Calculated properties

Q: What does WC give for YAgTeSe (Cmm2)?
A: The conduction-band effective mass is 0.32 m_0.

Q: What does DFT (LDA) give for HfSi2S6 (P-31m) (remark: doubtful: it includes the strain energy of another functional's geometry)?
A: The mixing energy relative to SiS2 and HfS2 in the P-3m1 structure is 98.96 meV atom⁻¹.

Task: estimate the DFT (PBEsol) result for PbTi2SnO6 (Amm2) (+3.6% (001) biaxial strain).
Answer: strain energy 12.71 meV atom⁻¹ and ⟨σ∥⟩ (tension positive) 4.818 GPa

Task: estimate the rev-vdW-DF2 result for LaPtSn3 (I4mm).
Answer: near-Fermi-level density of states (DOS, window half-width ≈ 0.2 eV) 0.315 states/eV per atom

Q: What does MACE-MPA-0 (machine-learned potential) give for CuAuSn (I4/mmm) (+1.5% [110] uniaxial strain)?
A: The lowest ω_opt(Γ) (< 0 if imaginary) is 18.37 1/cm.

Task: estimate the DFT (r2SCAN) result for La2PdSi (Amm2).
Answer: near-Fermi-level density of states (DOS, window half-width ≈ 0.2 eV) 0.562 states/eV per atom, ⟨vF⟩ 2.392 10⁵ m/s, polarization-averaged intraband plasma energy 1.668 eV and directionally averaged resistivity–mean free path product 45.68 10⁻¹⁶ Ω m²

Task: estimate the PET-OMat-S+D3(BJ) (machine-learned potential) result for HfSe2I2 (C2/m).
Answer: bulk modulus B0 20 GPa

Task: estimate the PET-OMat-S+D3(BJ) (machine-learned potential) result for ScInGaAl3P6 (P3).
Answer: bulk modulus B0 78 GPa

Q: What does PET-OMAD-S (machine-learned potential) give for RhPb2 (I4/mcm)?
A: The lowest ω_opt(Γ) (< 0 if imaginary) is 62.68 1/cm.

Task: estimate the DFT (PBEsol) result for Ba2HgTe2F2 (P-4m2).
Answer: elastic tensor component C13 34.24 GPa, elastic tensor component C33 44.40 GPa, elastic tensor component C44 24.27 GPa, Poisson's ratio νH in the Hill approximation 0.299, longitudinal sound speed in the polycrystalline material 3.204 km s⁻¹ and speed of sound (shear waves, polycrystal) 1.715 km s⁻¹

Q: What does AM05+SOC give for Y2Rh (Fm-3m)?
A: The computed band gap is 0.0 eV.

Task: estimate the DFT (PBEsol) result for InGaAlN3 (P3m1).
Answer: lowest ω_opt(Γ) (< 0 if imaginary) 91.98 1/cm

Q: What does DFT (r2SCAN) give for Ca4Sc2Ga4O13 (I-42m)?
A: The ΔHf is -2.8 eV atom⁻¹.

Q: What does MN15 give for lithium hydroselenide (Cc) (+1.6% [001] uniaxial strain)?
A: The cell volume per atom is 18 A^3/atom.

Task: estimate the hybrid DFT (HSE06) result for Sc3S4 (I4/mmm) (+1.6% (100) biaxial strain).
Answer: cell volume per atom 20 A^3/atom

Task: estimate the hybrid DFT (HSE06) result for RbSrCO3F (P-6m2).
Answer: computed minimum direct band gap 6.074 eV

Task: estimate the DFT (r2SCAN) result for AgInGeO4 (I-4).
Answer: G_VRH 12.82 GPa, Hill-averaged Young's modulus 36.00 GPa, elastic tensor component C11 97.16 GPa, elastic tensor component C12 65.47 GPa and elastic tensor component C13 58.27 GPa

Q: What does PET-OMAD-S (machine-learned potential) give for ordered In0.5Al0.5Te (Cc)?
A: The ΔHf is -0.3 eV atom⁻¹.

Q: What does MACE-MPA-0 (machine-learned potential) give for SrInB2O6 (R-3)?
A: The cell volume per atom is 13 A^3/atom.

Task: estimate the DFT (r2SCAN) result for K3Mg2BiO6 (C2/m).
Answer: mean distance between the potassium site and the 6 closest atoms 2.685 Å

Task: estimate the PET-OMat-S (machine-learned potential) result for CsCdP (P-6m2).
Answer: cell volume per atom 34 A^3/atom

Experiment gives TiC (Fm-3m) a volume of 10.13 Å³/atom (diffraction).
Q: What does GFN1-xTB (tight binding) give for rock-salt TiC (Fm-3m)?
A: The cell volume per atom is 10 A^3/atom.

Q: What does optB88-vdW give for ordered ZrSe0.75S1.25 (Cm)?
A: The hole effective mass (harmonic mean over directions) is 0.292 m_0.

Q: What does DFT (LDA) give for ZrFeNiSi2 (I-4m2)?
A: The near-Fermi-level density of states (DOS, window half-width ≈ 0.2 eV) is 0.622 states/eV per atom.